Formula & Symmetry & Case & Method & Remark & Result & experiment \\
\hline
η-phase (Nb₃Ni₂Si) & - & compare: mixture & LDA & - & volume in LDA 13.87 Å³ per atom; formation energy in LDA -0.445 eV per atom & - \\
Rb₂PtCl₄ (rubidium tetrachloroplatinate) & P4/mmm, tetragonal & compare: mixture & LDA & - & volume in LDA 28.96 Å³ per atom; formation energy in LDA -1.523 eV per atom & - \\
ThSi2-type barium digermanide & - & compare: structure & LDA & - & volume in LDA 26.23 Å³ per atom; formation energy in LDA -0.583 eV per atom & volume 27.76 Å³/atom (diffraction) \\
ZrOS & R-3m & compare: structure & LDA & - & volume in LDA 15.90 Å³ per atom; formation energy in LDA -2.690 eV per atom & ZrOS (P213): volume 15.40 Å³/atom (diffraction) \\
NiPdTe₂ & P3̄m1, trigonal & compare: elements & LDA & - & volume in LDA 18.90 Å³ per atom; formation energy in LDA -0.294 eV per atom & - \\
Pt2SnSi & Pmn21 & compare: mixture & LDA & - & volume in LDA 16.68 Å³ per atom; formation energy in LDA -0.625 eV per atom & - \\
YB2C2 & P4/mbm & compare: mixture & LDA & - & volume in LDA 9.72 Å³ per atom; formation energy in LDA -0.527 eV per atom & - \\
La₂CBr₂ & P3̄m1, trigonal & compare: mixture & LDA & - & volume in LDA 26.68 Å³ per atom; formation energy in LDA -1.127 eV per atom & - \\
YCu₂Si₂ & I4/mmm, tetragonal & compare: elements & LDA & - & volume in LDA 14.84 Å³ per atom; formation energy in LDA -0.676 eV per atom & - \\
Tl2PtI6 & P4/mnc & compare: mixture & LDA & - & volume in LDA 32.83 Å³ per atom; formation energy in LDA -0.353 eV per atom & - \\
Li3PO2F4 & Ama2 & compare: mixture & LDA & - & volume in LDA 11.36 Å³ per atom; formation energy in LDA -2.852 eV per atom & - \\
BaLu₂ZnO₅ & Pnma, orthorhombic & compare: mixture & LDA & - & volume in LDA 12.62 Å³ per atom; formation energy in LDA -3.215 eV per atom & - \\
MnNiSn & F4̄3m, cubic & compare: mixture & LDA & - & volume in LDA 15.44 Å³ per atom; formation energy in LDA 0.048 eV per atom; largest moment on an atom in LDA 2.90 μB & - \\
Ca₂SiB₇ & Pmc2₁, orthorhombic & compare: mixture & LDA & - & volume in LDA 11.07 Å³ per atom; formation energy in LDA -0.440 eV per atom & - \\
Cs₂RbCaF₅ & Pmm2, orthorhombic & compare: mixture & LDA & - & volume in LDA 20.48 Å³ per atom; formation energy in LDA -3.306 eV per atom & - \\
LuZrNS₂ & P2₁/c, monoclinic & compare: mixture & LDA & - & volume in LDA 16.79 Å³ per atom; formation energy in LDA -1.983 eV per atom & - \\
AlB2-type tantalum diboride & - & compare: elements & LDA & - & volume in LDA 8.85 Å³ per atom; formation energy in LDA -0.719 eV per atom & volume 8.93 Å³/atom (diffraction), formation enthalpy -50 kcal/mol (298 K) \\
NbPtGe & Pnma, orthorhombic & compare: elements & LDA & - & volume in LDA 15.43 Å³ per atom; formation energy in LDA -0.597 eV per atom & - \\
Ba₃Er₂O₆ & R3̄c, rhombohedral & compare: mixture & LDA & 4f levels left out & volume in LDA 16.53 Å³ per atom; formation energy in LDA -3.375 eV per atom & - \\
LiRuIn₂ & Fm3̄m, cubic & compare: mixture & LDA & - & volume in LDA 16.06 Å³ per atom; formation energy in LDA -0.198 eV per atom & volume 16.69 Å³/atom (diffraction) \\
Hg₄SeS₃ & Pm, monoclinic & compare: mixture & LDA & - & volume in LDA 22.95 Å³ per atom; formation energy in LDA -0.135 eV per atom & - \\
Ru₈B₇P & Amm2, orthorhombic & compare: mixture & LDA & - & volume in LDA 10.16 Å³ per atom; formation energy in LDA -0.354 eV per atom & - \\
BaSrS₂ & R3̄m, rhombohedral & compare: mixture & LDA & - & volume in LDA 28.21 Å³ per atom; formation energy in LDA -2.220 eV per atom & - \\
HoNiSb₂ & P4/nmm, tetragonal & compare: mixture & LDA & 4f levels left out & volume in LDA 20.51 Å³ per atom; formation energy in LDA -0.742 eV per atom & - \\
Na2S & P-62m & compare: structure & LDA & - & volume in LDA 19.72 Å³ per atom; formation energy in LDA -1.090 eV per atom & Na2S (Fm-3m): volume 23.39 Å³/atom (diffraction), formation enthalpy -365 kJ/mol (298 K, thermochemical tables) \\
KCaO₆(O₂) & I4̄c2, tetragonal & compare: mixture & LDA & - & volume in LDA 15.73 Å³ per atom; formation energy in LDA -1.011 eV per atom; largest moment on an atom in LDA 0.26 μB & - \\
Fe3As2P4 & Pnnm & compare: mixture & LDA & - & volume in LDA 12.82 Å³ per atom; formation energy in LDA -0.565 eV per atom & - \\
AlPO4 & Fddd & compare: structure & LDA & - & volume in LDA 20.57 Å³ per atom; formation energy in LDA -2.924 eV per atom & AlPO4 (P3121): volume 12.86 Å³/atom (diffraction); AlPO4 (hexagonal, P3121): formation enthalpy -1734 kJ/mol, or -2.995 eV/atom (298.15 K) \\
CaTa₂O₆ (calcium metatantalate) & Pmc2₁, orthorhombic & compare: structure & LDA & - & volume in LDA 12.48 Å³ per atom; formation energy in LDA -3.339 eV per atom & CaTa2O6 (Pnma): volume 12.41 Å³/atom (diffraction) \\
Pb₂Th₃O₈ & I4/mmm, tetragonal & compare: mixture & LDA & - & volume in LDA 15.58 Å³ per atom; formation energy in LDA -3.327 eV per atom & - \\
LaAuAl & Imm2 & compare: elements & LDA & - & volume in LDA 22.12 Å³ per atom; formation energy in LDA -0.762 eV per atom & - \\
Ca₂PtAu & Fm3̄m, cubic & compare: structure & LDA & - & volume in LDA 20.50 Å³ per atom; formation energy in LDA -0.850 eV per atom & - \\